{"formula": "Co4Fe5", "sg": "I4/mmm", "xc": "DFT (r2SCAN)", "bulk modulus [GPa]": 199}
{"formula": "Al8InZn6Sb9Te6", "sg": "C2", "xc": "r²SCAN+rVV10", "bulk modulus [GPa]": 52}
{"formula": "ordered Pd2In0.5Al0.5", "sg": "P4/nmm", "xc": "r²SCAN+rVV10", "bulk modulus [GPa]": 168}
{"formula": "PbCoWTa", "sg": "P4/nmm", "xc": "DFT (r2SCAN)", "bulk modulus [GPa]": 78}
{"formula": "SnMgAgRbO4", "sg": "P21/c", "xc": "DFT (r2SCAN)", "bulk modulus [GPa]": 108}
{"formula": "CuAu-I ordered In0.5Ga0.5As", "xc": "r²SCAN+rVV10", "bulk modulus [GPa]": 66}
{"formula": "Sn5O6", "sg": "Cc", "xc": "DFT (r2SCAN)", "bulk modulus [GPa]": 24}
{"formula": "AlCo4Ge3", "sg": "R3", "xc": "DFT (r2SCAN)", "bulk modulus [GPa]": 177}
{"formula": "Ta3Sc2C5", "sg": "C2/m", "xc": "DFT (r2SCAN)", "bulk modulus [GPa]": 266}
{"formula": "Ta2Si2N5", "sg": "P63/mmc", "xc": "DFT (r2SCAN)", "bulk modulus [GPa]": 118}
{"formula": "LaAl3C3", "sg": "P63/mmc", "xc": "r²SCAN+rVV10", "bulk modulus [GPa]": 152}
{"formula": "Sr3SnO4(O2)", "sg": "P21/c", "xc": "DFT (r2SCAN)", "bulk modulus [GPa]": 101}
{"formula": "Sn9Te8", "sg": "P4/m", "xc": "r²SCAN+rVV10", "bulk modulus [GPa]": 25}
{"formula": "BaNi3Co2O10", "sg": "Cmcm", "xc": "r²SCAN+U+rVV10", "bulk modulus [GPa]": 92}
{"formula": "Co2Nd2KSi2", "sg": "I4/mmm", "xc": "r²SCAN+rVV10", "bulk modulus [GPa]": 22}
{"formula": "Ni6ZnGa5", "sg": "P6/mmm", "xc": "DFT (r2SCAN)", "bulk modulus [GPa]": 143}
{"formula": "Os2MnTi", "sg": "Fm-3m", "xc": "DFT (r2SCAN)", "bulk modulus [GPa]": 251}
{"formula": "InNb8Ta8Se6S", "sg": "P4mm", "xc": "r²SCAN+rVV10", "bulk modulus [GPa]": 106}
{"formula": "Ca5Zn3Ge4O16", "sg": "P-1", "xc": "DFT (r2SCAN)", "bulk modulus [GPa]": 105}
{"formula": "Hf2ScYSrN5", "sg": "R3m", "xc": "DFT (r2SCAN)", "bulk modulus [GPa]": 195}
{"formula": "LiSbTe2", "sg": "P-3m1", "xc": "r²SCAN+rVV10", "bulk modulus [GPa]": 35}
{"formula": "orthorhombic molybdenum(IV) telluride", "xc": "r²SCAN+rVV10", "bulk modulus [GPa]": 40, "lab value": "MoTe2 (P63/mmc): bulk modulus 39.41 GPa (powder, synchrotron X-ray diffraction in a diamond anvil cell)"}
{"formula": "Zn2Na3SbO6", "sg": "C2/m", "xc": "DFT (r2SCAN)", "bulk modulus [GPa]": 113}
{"formula": "Fr2SrF4", "sg": "Pbam", "xc": "r²SCAN+rVV10", "bulk modulus [GPa]": 31}